{"compound": "Y-Pd-In compound YPd9In2", "space_group": "P4/mmm", "system": "neutral Y_In center, 24-atom simulation cell", "method": "DFT (r2SCAN)", "density of states within about 0.4 eV of the Fermi level [states/eV per atom]": 0.577}
{"compound": "Sn3TaS6Se2", "space_group": "Pm", "system": "2D form, 2L", "method": "r²SCAN+D3(BJ)", "cleavage energy [J/m2]": 0.31}
{"compound": "Sc-Rh compound Sc3Rh", "space_group": "Pnma", "system": "Ti_Sc center (12-fold site), 1 out of 24", "method": "DFT (r2SCAN)", "substitution energy [eV]": 0.56}
{"compound": "Co-Cu-Al compound CoCu2Al4", "space_group": "C2/m", "system": "(0 0 1) slab, t_film = 8.0 Å", "method": "DFT (r2SCAN)", "calculated band gap [eV]": 0.00}
{"compound": "scandium indium gallium oxide (Sc2InGaO6)", "space_group": "R3", "system": "neutral V_In center, 40-atom simulation cell", "method": "DFT (r2SCAN)", "mean outward shift of the defect site's first shell of neighbours [Å]": 0.177, "largest shift of a host atom [Å]": 0.288}
{"compound": "VPt4", "space_group": "I4/m", "system": "(110) surface, 13.0 Å film", "method": "PET-OMAD-S (machine-learned potential)", "surface energy [J/m2]": 2.40}
{"compound": "Hf-Zn-In compound Hf3Zn2In", "space_group": "P4/mmm", "system": "(1 1 0) slab, t_film = 8.5 Å", "method": "DFT-PBEsol", "density of states within about 0.2 eV of the Fermi level [states/eV per atom]": 0.873}
{"compound": "chromium carbide (Cr23C6)", "space_group": "Fm-3m", "system": "Zr_Cr center (12-fold site), 1 out of 23", "method": "revTPSS", "density of states within about 0.4 eV of the Fermi level [states/eV per atom]": 0.862}
{"compound": "palladium gallium oxide (PdGaO2)", "space_group": "P6_3/mmc", "system": "neutral V_Ga center, 32-atom simulation cell", "method": "DFT-PBEsol", "density of states within about 0.4 eV of the Fermi level [states/eV per atom]": 0.501}
{"compound": "TaMoSi", "system": "(010) film, about 12 Å thick ({100} on the underlying tetragonal axes), with Nb for the outermost Ta", "method": "DFT (r2SCAN)", "calculated band gap [eV]": 0.00}
{"compound": "YCoSb2", "space_group": "P4/nmm", "method": "hybrid DFT (HSE06)", "density of states within about 0.2 eV of the Fermi level [states/eV per atom]": 0.468, "spin polarisation near the Fermi level [%]": -45.83, "largest spin moment on one atom [μB]": 1.808}
{"compound": "Ta-W-Au compound Ta5WAu2", "space_group": "P-4m2", "method": "DFT-PBEsol", "volume [Å³/atom]": 17.1}
{"compound": "Al4InAs3Sb2", "space_group": "Cm", "system": "neutral V_Sb center (site 2 of 2), 30-atom supercell, elemental reference states", "method": "DFT (LDA)", "remark": "doubtful: it includes the strain energy of another functional's geometry", "formation energy [eV]": 3.01}
{"compound": "cobalt(II) telluride (CoTe)", "space_group": "P4/nmm", "system": "Br_Te center, 1 out of 16", "method": "r²SCAN+rVV10", "substitution energy [eV]": 0.38}
{"compound": "hafnium carbide (Hf3C2)", "space_group": "R-3m", "system": "(11-20) slab, t_film = 9.8 Å", "method": "DFT-PBEsol", "density of states within about 0.2 eV of the Fermi level [states/eV per atom]": 0.648}
{"compound": "Au-Zn compound AuZn", "space_group": "P2_13", "system": "(0 0 1) slab, t_film = 10.0 Å", "method": "hybrid DFT (HSE06)", "work function [eV]": 4.60}
{"compound": "scandium aluminum gallium oxide (Sc6AlGaO)", "space_group": "F-43m", "method": "hybrid DFT (HSE06)", "calculated band gap [eV]": 0.00}
{"compound": "Sc-Pt-Ga-Al compound Sc3PtGa2Al3", "space_group": "P-62m", "system": "(10-10) slab, t_film = 11.5 Å", "method": "DFT-PBEsol", "work function [eV]": 3.74}
{"compound": "hafnium zirconium tin selenide (HfZrSnSe6)", "space_group": "R3", "system": "2D form, 1 ML", "method": "HSE06+D3", "mean distance to the nearest neighbour [Å]": 2.679, "height between the outermost atoms [Å]": 3.138, "lattice constant a [Å]": 6.561}
{"compound": "HgZn6Te7", "space_group": "P1", "system": "neutral Te vacancy (site 5 of 7), 28-atom cell", "method": "DFT-PBEsol", "calculated widest gap near the Fermi level [eV]": 1.069, "calculated gap between filled and empty levels [eV]": 1.069}
{"compound": "thulium vanadate (TmVO4)", "space_group": "I4_1/a", "system": "(0 0 1) slab, t_film = 5.5 Å", "method": "hybrid DFT (HSE06)", "calculated band gap [eV]": 4.75, "experiment": "bulk TmVO4 (I41/amd): band gap = 3.7 eV (optical measurement)"}
{"compound": "nickel niobium oxide (NiNbO4)", "space_group": "I4_1md", "system": "neutral V_O center (next to 1 Nb and 2 Ni), 36-atom simulation cell", "method": "DFT-PBEsol", "remark": "doubtful: the moment doesn't fit the electron count, so bands are partly filled on this k-mesh", "calculated gap between filled and empty levels [eV]": 0.000}
{"compound": "ilmenite NiTiO3", "space_group": "R-3", "system": "Mo substituting for Ti, 25% Mo", "method": "MS1", "remark": "not the ground state; doubtful", "net spin moment of the cell [μB]": 6, "largest spin moment on one atom [μB]": 1.655}
{"compound": "rhombohedral beta-CuCNS", "system": "W_Cu center, 1 out of 8", "method": "hybrid DFT (HSE06)", "remark": "doubtful: it includes the strain energy of another functional's geometry", "substitution energy [eV]": 4.89}